Computed values

Crystal; Space group; System; experiment; Functional; Result
NaLi2Ba3SbBi2; Imm2, #44; -; -; DFT (r2SCAN); direction-averaged hole mass m_h (harmonic mean) 0.223 m_e
NbWMoSe6; Cm, #8; 1 GPa; -; rVV10; DOS near E_F (about ±0.2 eV) 0.441 states/eV per atom
PuS; Pm-3m, #221; -; PuS (Fm-3m): volume = 21.14 Å³/atom (diffraction); SOGGA; volume 18.5 Å³/atom
BaSrCo4P8; P4/mmm, #123; (001)-plane biaxial strain: +1%; -; DFT (r2SCAN); lattice strain Δd/d_0 of the (001) planes -0.689 %